| Crystal | Space group | System | Theory | Bulk modulus [GPa] | experiment |
|---|---|---|---|---|---|
| WPdP8 | P-31c | - | DFT-r2SCAN | 154 | - |
| LiMgAlF6 | P4_2nm, no. 102 | - | DFT-r2SCAN | 90 | - |
| Cs7Au5O2 | Immm, no. 71 | - | r2SCAN+rVV10 | 20 | - |
| LiSrLuTe3 | Cmcm, no. 63 | - | r2SCAN+rVV10 | 40 | - |
| CoNiH2 | P4/mmm | - | DFT-r2SCAN | 192 | - |
| Cu2CdSiS4 | Pmn2_1, no. 31 | - | DFT-r2SCAN | 80 | - |
| Hf3Nb2N4 | R-3m | - | DFT-r2SCAN | 266 | - |
| VMo3 | R-3m | no spin | DFT-r2SCAN | 256 | - |
| Np2Rh2In | P4/mbm, no. 127 | - | DFT-r2SCAN | 104 | - |
| Na2Ca2(CO3)3 | Amm2, no. 38 | - | DFT-r2SCAN | 68 | bulk modulus = 56.6 GPa (single crystal, single-crystal X-ray diffraction to 14 GPa) |
| SC16 copper(I) chloride | - | - | r2SCAN+rVV10 | 71 | CuCl (sphalerite, F-43m): bulk modulus = 39.3 GPa |
| LuRe2 | P63/mmc | - | DFT-r2SCAN | 228 | - |